Formula	Space group	System	Functional	Mean atomic volume [A^3/atom]	measured
Co1 Fe1 Ta2 Zr2	P42₁2, #90	-	PBEsol	16.3	-
sodium carbodiimide	C2/m, #12	-	PBEsol	12.9	-
Au1 Br4 Cl2 Cu1 Rb2	I4/mmm, #139	under 0.5 GPa pressure	HSE06	30.7	-
ZrCo2Zn	Fm-3m	-	PBEsol	13.1	-
Ag2 Mg1 O4 Si1	I-4, #82	-	PBEsol	12.8	-
Cu4 Fr3 Rb1	Pmmm, #47	ε_biax = -0.5% in the (001) plane	HSE06	43.2	-
BaPt3Cu2	P6/mmm	+1.2% uniaxial strain along [0001]	r2SCAN	18.1	-
Ba2 Cu1 Pd3 Zn4	C222, #21	+1% strain applied along the [100] axis	PBEsol	20.1	-
C2 Cd1 Si1 Ti4	P-6m2, #187	-	PBEsol	13.6	-
Hf3 Si1	I-4, #82	-	MACE-MPA-0 (machine-learned potential)	19.7	-
Hg2Zn3S4Te	R3m	-	r2SCAN	23.6	-
In2Te	Cmcm	-	rev-vdW-DF2	32.1	-
Cu1 O2 Sr1	Cmcm, #63	under 5 GPa pressure	PBEsol	13.4	-
LaCu2O4	I41/a	-	r2SCAN	12.0	-
Bi2 Mn6 Ni1	P-62m, #189	-	HSE06	20.0	-
rubidium dichloroiodate	P6₃/mmc, #194	-	MACE-MPA-0 (machine-learned potential)	48.6	-
Ag5 Cu4	I4/mmm, #139	-	r2SCAN	14.8	-
Ag4 S1 Se1 Si2 Te6 Zn2	P1, #1	-	PBEsol	27.1	-
Ga4 Se1 Si2 Te1	I-4, #82	under 4 GPa pressure	PET-MAD-S 1.6 (machine-learned potential)	23.0	-
Bi1 Sc1 Zr1	I4/mmm, #139	ε_biax = -3% in the (110) plane	PBEsol	22.4	-
Cl2 H1 K1	I4/mcm, #140	-	rev-vdW-DF2	23.0	-
thortveitite-type lutetium disilicate	-	under 3 GPa pressure	PET-OMAD-S (machine-learned potential)	12.5	Lu2Si2O7 (C2/m) at ambient pressure: volume 12.51 Å³/atom (293 K, diffraction)
Ca4 Ge1 Ni4 Si3	R3, #146	-	SevenNet-0 (machine-learned potential)	19.6	-
Ga5 Hf1 Mn2	I4/mmm, #139	ferromagnetic (110) planes stacked antiferromagnetically	PBEsol	14.8	-